Computed values

Calculations on In₂Ga₃P₄As (Cm, #8) (at 2 GPa) with GFN1-xTB (tight binding) yield a cell volume per atom of 23.2 Å³/atom.
With DFT-PBEsol, we obtain for ZnAuSb (P6₃mc, #186) a cell volume per atom of 21.3 Å³/atom.
Calculations on La4Zn4Al3In (Pm) (-1.5% uniaxial strain along [100]) with DFT (r2SCAN) yield a cell volume per atom of 23.5 Å³/atom.
Calculations on Fe₃Co₄Ni₅ (P4/mmm, #123) with MACE-MPA-0 (machine-learned potential) yield a cell volume per atom of 11.2 Å³/atom.
With rev-vdW-DF2, we obtain for SrIn₂O₄ (I4/mmm, #139) a cell volume per atom of 14.0 Å³/atom. As measured, SrIn2O4 (Pnma) has a volume of 13.10 Å³/atom (diffraction).
Calculations on Mo₃VSe₄Te₄ (Pm, #6) (-3% uniaxial strain along [010]) with r2SCAN+rVV10 yield a cell volume per atom of 22.9 Å³/atom.
Calculations on LaCrCl₂F₄ (I4/mmm, #139) (spins ferromagnetic) with r2SCAN+rVV10 yield a cell volume per atom of 22.7 Å³/atom.
Calculations on HgZn₃S₃Te (R3m, #160) (+1.6% biaxial strain in the (0001) plane) with DFT-PBEsol yield a cell volume per atom of 23.1 Å³/atom.
With PET-OMAD-S (machine-learned potential), we obtain for Rh₅Zn₄Al (P4/mmm, #123) a cell volume per atom of 13.1 Å³/atom.
With DFT-PBEsol, we obtain for Ba2LaAu (Pmmn) a cell volume per atom of 41.6 Å³/atom.
Calculations on Ir3Co4Ag (Cm) with PET-OMat-S (machine-learned potential) yield a cell volume per atom of 13.2 Å³/atom.
Calculations on Zr₃TaC₂ (P3̄m1, #164) with OFR2 yield a cell volume per atom of 16.1 Å³/atom.
Calculations on IrIn₂ (Fddd, #70) with hybrid DFT (HSE06) yield a cell volume per atom of 19.9 Å³/atom.
Calculations on Sc₂ZrNiCu₂Ga₃ (Ima2, #46) with DFT-PBEsol yield a cell volume per atom of 15.6 Å³/atom.
Calculations on Cu₂ZnY₂S₅ (Cm, #8) with DFT-PBEsol yield a cell volume per atom of 20.7 Å³/atom.
With DFT-PBEsol, we obtain for TiMoCo₄Ag₂ (P4̄m2, #115) a cell volume per atom of 12.7 Å³/atom.
Calculations on C2H6Zn (P21/c) (at 2 GPa) with rVV10 yield a cell volume per atom of 8.4 Å³/atom.
Calculations on Li4Ag3 (I4/mmm) with DFT (r2SCAN) yield a cell volume per atom of 15.7 Å³/atom.
With DFT (r2SCAN), we obtain for KAgGe₂H₆ (Pm, #6) a cell volume per atom of 17.6 Å³/atom.
Calculations on SrAgO2 (Cmmm) with DFT (r2SCAN) yield a cell volume per atom of 15.3 Å³/atom.
With DFT (r2SCAN), we obtain for InNbP2O8 (C2/m) (at 3 GPa) a cell volume per atom of 14.1 Å³/atom.
With SevenNet-l3i5 (machine-learned potential), we obtain for Mo2HfVN4 (R3m) a cell volume per atom of 10.2 Å³/atom.
With DFT (r2SCAN), we obtain for B₅N₃As₂ (Cm, #8) a cell volume per atom of 8.7 Å³/atom.
With DFT (r2SCAN), we obtain for SrCu₃ (R3̄m, #166) a cell volume per atom of 19.7 Å³/atom.
Calculations on CdHgZnTe3 (I4mm) (at 1 GPa) with DFT (r2SCAN) yield a cell volume per atom of 26.4 Å³/atom.
Calculations on NbMo₇ (P4/mmm, #123) (at 10 GPa) with revTPSS yield a cell volume per atom of 15.2 Å³/atom.
With r2SCAN+rVV10, we obtain for bcc Nb (+0.8% biaxial strain in the (110) plane) a cell volume per atom of 18.0 Å³/atom. Experiment gives unstrained Nb (Im-3m) a volume of 18.07 Å³/atom (diffraction).
Calculations on FeCo₃Pt (P2₁/m, #11) (at 4 GPa) with DFT-PBEsol yield a cell volume per atom of 11.5 Å³/atom.
With DFT-PBEsol, we obtain for Nb₄O₅ (P4₂/nmc, #137) (+1.2% biaxial strain in the (100) plane) a cell volume per atom of 11.8 Å³/atom. Experimentally, unstrained Nb4O5 (P42/nmc) has a volume of 11.83 Å³/atom (diffraction).
With DFT (LDA), we obtain for Kr (Im-3m) a cell volume per atom of 38.6 Å³/atom.
Calculations on CoNi₆Cu₅ (Immm, #71) with PET-OMat-S (machine-learned potential) yield a cell volume per atom of 11.1 Å³/atom.
Calculations on Cu₂ZnGeTe₄ (C2, #5) with DFT-PBEsol yield a cell volume per atom of 26.6 Å³/atom.